Q: What does HSE06 give for the (001) surface of BaPd4Ge4 in I4/m (4.8 Å film)?
A: The ionization energy is 4.88 eV.

Q: What does PET-OMat-S (machine-learned potential) give for Pd3PtS8 in C2/m?
A: The ΔHf is -0.20 eV/atom.

Task: estimate the mBEEF result for ZrSi2 in P21/m.
Answer: V/N 16.5 A^3/atom
In experiments on ZrSi2 (Cmcm), the volume is 16.79 Å³/atom (diffraction).

Task: estimate the PET-OMat-S (machine-learned potential) result for YNb2B6 in P6/mmm.
Answer: G_VRH 204.0 GPa, Hill-averaged Young's modulus 471.3 GPa, stiffness matrix element C11 520.7 GPa, stiffness matrix element C12 39.49 GPa, stiffness matrix element C13 140.8 GPa and stiffness matrix element C33 370.8 GPa